DFT results

compound	symmetry	case	method	remark	result	observed
(100)-oriented monoclinic AlGaO3 surface	C2/m, #12	t_film = 5.8 Å	DFT-PBEsol	-	theoretical minimum direct band gap 3.098 eV	AlGaO3 (alloy, R-3c): band gap 6.45 eV (film, XPS energy-loss onset)
rutile magnesium fluoride	P42/mnm, #136	neutral magnesium-site vacancy, supercell of 24 atoms	DFT-PBE	-	net magnetic moment of the simulation cell (spin only) 2 Bohr magnetons	-
(100)-oriented tetragonal HfO4V surface	P-421m, #113	t_film = 4.7 Å	MACE-MPA-0 (machine-learned potential)	-	surface formation energy 0.84 J/m^2	-
(110)-oriented half-Heusler AsMnNi surface	-	t_film = 10.0 Å	DFT (LDA)	-	total magnetic moment per atom 1.33 μB/atom	-
hexagonal CGeSi2	P63mc, #186	phosphorus incorporated on the carbon sublattice, on 1 of 8 sublattice sites	DFT-r2SCAN	doubtful: it includes the strain energy of another functional's geometry	substitution energy -0.70 eV	-
CdHf	-	(110) surface slab, around 9 Å thick, {100} surface in the parent cubic setting, substitutional Li on the outermost Cd sites	DFT-PBE	-	N(E) within ~0.2 eV of EF 1.041 states/eV per atom	-
rhombohedral AlAs2AuLi2	R3m, #160	cadmium incorporated on the lithium sublattice (10-fold site), doped with 25% cadmium	DFT-PBEsol	-	N(E) within ~0.4 eV of EF 0.243 states/eV per atom	-
(001)-oriented orthorhombic Ag2HgSr surface	Cmcm, #63	t_film = 11.3 Å	DFT-PBE	-	N(E) within ~0.2 eV of EF 0.520 states/eV per atom	-
trigonal CdMgSSe	P3m1, #156	-	DFT-HSE06	-	theoretical largest gap near EF 2.478 eV; theoretical E_LUMO − E_HOMO 2.478 eV	-
tetragonal HfO8Si2Zr	I-4, #82	-	HSE06+D3(BJ)	-	theoretical VBM–CBM gap 6.16 eV	-
(11-20)-oriented rhombohedral ordered Sn0.25Ge0.75 surface	R3m, #160	4.2 Å film with H-terminated surfaces	DFT-r2SCAN	-	ionization potential 5.04 eV	-
orthorhombic Si4TaTi	F222, #22	nickel incorporated on the silicon sublattice (14-fold site), on 1 of 24 sublattice sites	r2SCAN+rVV10	doubtful: it includes the strain energy of another functional's geometry	substitution energy 0.75 eV	-
monoclinic zinc metaphosphate (ZnP2O6)	C2/c, #15	(001) facet, t_film = 9.5 Å	DFT-PBE	-	average distance from each atom to its closest neighbor 1.577 Å; film thickness measured between the outermost atomic centers 9.732 Å; minimum distance between any two atoms 1.472 Å	-
cubic ordered Al0.75In0.25Sb	P-43m, #215	neutral oxygen interstitial defect, 32-atom simulation cell, with respect to the elemental phases	DFT-r2SCAN	doubtful: it includes the strain energy of another functional's geometry	formation energy -2.13 eV	-
(010)-oriented orthorhombic O2RhS2W surface	Cmmm, #65	t_film = 8.0 Å	DFT-PBE	doubtful: it includes the strain energy of another functional's geometry	surface formation energy 0.52 J/m^2	-
SrAg2	Imma	Hf substituting for Sr, 1 in 8	DFT-r2SCAN	-	cell length a 4.832 Å; cell parameter along the b axis 7.646 Å; unit-cell edge length c 8.059 Å; mean dopant-site bond length (CN = 16) 3.440 Å; atomic volume change ΔΩ/Ω0 -2.966 %	-
W3GeSi5	Cm	Ga substituting for Si (site 5 of 5), 1 in 15	PET-OMat-S (machine-learned potential)	-	substitution energy 0.58 eV	-
rhombohedral AlGa4In2Sb7	R3m, #160	-	PET-MAD-S 1.6 (machine-learned potential)	-	heat of formation -0.22 eV atom⁻¹	-
(010)-oriented monoclinic NiPdSi2 surface	P21/m, #11	t_film = 6.8 Å	DFT-PBE	-	surface formation energy 1.52 J/m^2	-
orthorhombic BrCl3Cs2I2Pb2	Pmmm, #47	-	r2SCAN+SOC	doubtful: it includes the strain energy of another functional's geometry	mixing enthalpy with respect to Pmmm Cs2Pb2Cl3Br3 and Pmmm Cs2Pb2Cl3I3 5.733 meV/atom	-
HfPt3S3Se3Te2	-	2D slab	DFT-HSE06	-	theoretical VBM–CBM gap 0.85 eV	-
hexagonal-diamond Ge	P63/mmc	neutral Ge interstitial, 48-atom cell	DFT-r2SCAN	doubtful	net magnetic moment of the simulation cell (spin only) 0.500 Bohr magnetons; largest atomic spin magnetic moment 0.097 Bohr magnetons	-
Si4Ge3C	P-43m	-	PET-MAD-S 1.6 (machine-learned potential)	-	highest Γ-point phonon frequency of the simulation cell 584.9 cm-1; mixing enthalpy with respect to F-43m SiGe and F-43m SiC 264.3 meV/atom	-
(100)-oriented orthorhombic AsFeSb surface	Pmn21, #31	t_film = 7.6 Å	SevenNet-l3i5 (machine-learned potential)	-	surface formation energy 0.83 J/m^2	-